Calculated properties

At the TPSS level, ScIrNiIn (F-43m, No. 216) shows a calculated energy gap of 0.0 eV.

At the r²SCAN level, Sr$_2$Ni$_2$SiGe$_5$ (Amm2, No. 38) shows an atomic volume of 19 Å³ per atom.

According to GGA-PBEsol, CsMg$_4$PAs$_2$ (P4/mmm, No. 123) has a heat of formation of -0.7 eV atom⁻¹.

At the GGA-PBEsol level, BaSrSnTe$_3$ (C2/m, No. 12) shows a bulk modulus K of 35 GPa.

According to GGA-PBEsol, TaRh$_2$Ga (P4/mmm, No. 123) has an atomic volume of 14 Å³ per atom.

At the rVV10 level, Br$_2$ICl (C2/m, No. 12) (under biaxial strain of -3% in the (001) plane) (remark: doubtful: it relaxed to a cell whose proportions differ from the given one's by over 8%) shows a lowest zone-center optical phonon frequency (negative if imaginary) of 35.02 cm⁻¹.

According to MGGAC, Mg$_2$CdZnSe$_4$ (R3m, No. 160) has a calculated direct band gap of 1.627 eV.

At the B3LYP+SOC level, SrMg2F6 (P-31m) shows a calculated energy gap of 9.6 eV.

According to r²SCAN, HfSiGe$_2$O$_8$ (Cmmm, No. 65) has an atomic volume of 10 Å³ per atom.

According to MACE-MPA-0 (machine-learned potential), LaCeIr2Ga6 (Amm2) (-1% biaxial strain in the (001) plane) has an atomic volume of 20 Å³ per atom.

According to MACE-MPA-0 (machine-learned potential), BaIn$_2$ (Imma, No. 74) (remark: without LO-TO splitting) has a highest Γ-point phonon frequency of 130 cm⁻¹.

At the r²SCAN level, PtGe$_2$ (Pnnm, No. 58) shows a length of lattice vector a of 5.763 Å, a b-axis lattice constant of 6.218 Å, a c of 2.970 Å, a volumetric mass density of 10.62 g/cm^3 and an average nearest-neighbour interatomic distance of 2.506 Å. When PtGe2 (Pnnm) is measured, a = 5.779, b = 6.197, c = 2.914 Å (diffraction, on the paper's own axes).

At the r²SCAN level, Cd$_3$HgSTe$_3$ (R3m, No. 160) (remark: without LO-TO splitting) shows a highest Γ-point phonon frequency of 262 cm⁻¹.

According to DSH+SOC, half-Heusler TiPtGe (F-43m) (+3% biaxial strain in the (110) plane) has a calculated direct band gap of 2.021 eV.

At the PET-MAD-S 1.6 (machine-learned potential) level, Ti$_2$Al$_3$ (P4/m, No. 83) shows a lowest zone-center optical phonon frequency (negative if imaginary) of 200.0 cm⁻¹.

According to PBE0, GaIn$_4$As$_3$P$_2$ (R3m, No. 160) (at 1 gigapascals) has an atomic volume of 26 Å³ per atom.

At the r²SCAN level, La2SSe2 (Immm) (remark: doubtful) shows a directional harmonic mean hole mass ⟨1/m$_h$*⟩⁻¹ of 0.515 m_e.

At the GGA-PBEsol level, GaAl3N2P2 (Pm) (+1.5% uniaxial strain along [001]) shows a calculated direct band gap of 0.622 eV.

At the HSE level, Pb$_3$HgTe$_4$ (Pm, No. 6) shows a calculated energy gap of 0.9 eV.

At the PET-OMat-S (machine-learned potential) level, KCaI$_3$ (R-3, No. 148) shows an atomic volume of 47 Å³ per atom.

At the GGA-PBEsol level, Al$_3$P$_2$Sb (I-4m2, No. 119) (ε_[001] = +2%, uniaxial) shows an atomic volume of 23 Å³ per atom.

According to HSE, Au$_5$InGe (P4/mmm, No. 123) has a DOS within ~0.2 eV of E$_F$ of 0.242 states/eV per atom.

According to AM05, KLi2Sb (Fm-3m) has a heat of formation of -0.5 eV atom⁻¹.

At the GGA-PBEsol level, Al$_4$BiAsSb$_2$ (R3m, No. 160) shows a Voigt–Reuss–Hill shear modulus of 28.07 GPa, a VRH Young's modulus of 71.70 GPa, a C11 of 94.92 GPa, a C12 of 35.72 GPa, a C13 of 29.13 GPa and a C33 of 104.9 GPa.